Computed values

Formula & Symmetry & Case & Theory & Remark & Result & observed \\
\hline
AsO8SbV2 & P1, #1 & - & GGA-PBEsol & - & average volume per atom 11.6 Å³/atom & - \\
Ga3InSSe3 & P3m1, #156 & - & PET-OMAD-S+D3(BJ) (machine-learned potential) & - & elastic stiffness constant C44 14.25 GPa; ν (Hill average) 0.264 & - \\
TiMoTe4 & P21/m & +1.5% biaxial strain in the (001) plane & DFT-LDA & - & calculated E_gap 0.00 eV & - \\
ClScTe & - & freestanding sheet & GGA-PBEsol & - & calculated minimum direct energy gap 2.135 eV & - \\
MnSe & Fm-3m, #225 & - & r²SCAN & not the ground state & K_0 71 GPa & - \\
Ta2WMoP4 & Pmm2 & -1% uniaxial strain along [100] & SCAN & - & average DOS within approximately ±0.2 eV of the Fermi level 0.424 states/eV per atom & - \\
Cu3S2Se & P-6m2, #187 & - & GGA-PBE & - & average DOS within approximately ±0.4 eV of the Fermi level 0.313 states/eV per atom & - \\
NbO4V & Cmmm, #65 & - & GGA-PBE & - & total magnetic moment per atom 0.30 Bohr magnetons per atom & - \\
NiAs-type CrTe & P63/mmc, #194 & -1.2% (11-20) biaxial strain & GGA-PBEsol & - & average volume per atom 20.5 Å³/atom & unstrained CrTe (P63/mmc): volume = 21.31 Å³/atom (diffraction) \\
Cu3Ni & C2/m, #12 & +0.75% (001) biaxial strain & GGA-PBE & - & average DOS within approximately ±0.2 eV of the Fermi level 0.519 states/eV per atom & - \\
GeO4Zr & Pmn21, #31 & - & GGA-PBE & - & average volume per atom 11.4 Å³/atom & GeO4Zr (I41/a): volume = 10.41 Å³/atom (diffraction) \\
tetragonal AgI & - & -1.5% (001) biaxial strain & PBE+D3(BJ) & - & strain perpendicular to the (001) plane 2.286 % & - \\